First-principles data

Formula & Symmetry & Method & Result & expt. \\
\hline
AlH$_5$C$_6$OCl$_2$ & P$\bar{1}$, No. 2 & r²SCAN+rVV10 & volume 12.6 Å3/atom & volume 12.94 Å³/atom (120 K, diffraction) \\
NaCoMnCl$_6$ & C2/c, No. 15 & r²SCAN+U & energy above the hull (EAH) 12 meV atom⁻¹; ρ 2.78 g/cm^3 & - \\
C$_{22}$H$_{28}$I$_2$N$_4$Ni & P$\bar{1}$, No. 2 & r²SCAN+rVV10 shifted to the HSE06 gap & photon energy hν at the 1 per micron onset of direct absorption 4.69 eV; calculated absorption onset relative to the band gap 0.71 eV; photon energy hν at the 10 per micron onset of direct absorption 5.13 eV; α$_{dir}$(589 nm) 0.00 per μm; ideal solar cell efficiency for a 0.5 μm thick absorber with direct absorption only 0.0 % & - \\
YZnAsO & R$\bar{3}$m, No. 166 & r²SCAN shifted to the HSE06 gap & n(0) 2.87; electronic dielectric constant 8.22; index of refraction at 589 nm 3.16; static electronic birefringence 0.066; birefringence at a wavelength of 589 nm 0.057; photon energy hν at the 1 per micron onset of direct absorption 2.59 eV & - \\
Br2 I4 Tl2 U1 & No. 12 & r²SCAN+U & volume 42.3 Å3/atom & - \\
Al(NO3)3·6H2O & C2/c & HSE06 & calculated minimum direct band gap 5.70 eV; calculated E$_g$^SOC 5.70 eV & - \\
RbTlCu2Cl4 & I222 & r²SCAN+rVV10 & energy offset between the first and second valence bands 0.43 eV & - \\
CeThS4 & P4/mmm & r²SCAN shifted to the HSE06 gap & index of refraction at 589 nm for light polarized perpendicular to the c-axis 4.24; refractive index n in the crystallographic c direction at λ = 589 nm 4.28 & - \\
SbP4O12 & P-1 & r²SCAN + spin-orbit coupling & valence-band spin splitting 0.00 meV; spin-splitting parameter α of the valence band 0.00 eV Å; conduction band spin-splitting energy 0.00 meV; conduction-band spin-splitting constant α 0.00 eV Å & - \\
La$_2$Pt$_3$As & Fmmm, No. 69 & r2SCAN & reflectivity at 450 nm 47 %; reflectivity at 550 nm 46 %; reflectivity at 633 nm 52 %; reflectivity at 650 nm 52 % & - \\
Ba2CoO4 & P21/c & r²SCAN+U shifted to the HSE06 gap & principal index of refraction at λ = 589 nm with vibration direction 9° from c 2.08; n(589 nm) nearly ⊥ bc 2.14; real part of the refractive index for E ∥ b at 589 nm 2.16 & - \\
Sr$_2$CoSbO$_6$ & C2/m, No. 12 & r²SCAN+U shifted to the HSE06 gap & real part of the refractive index for E ∥ b at 589 nm 2.12; principal index of refraction at λ = 589 nm with vibration direction 3° from c 2.13; n(589 nm) nearly ⊥ bc 2.39 & - \\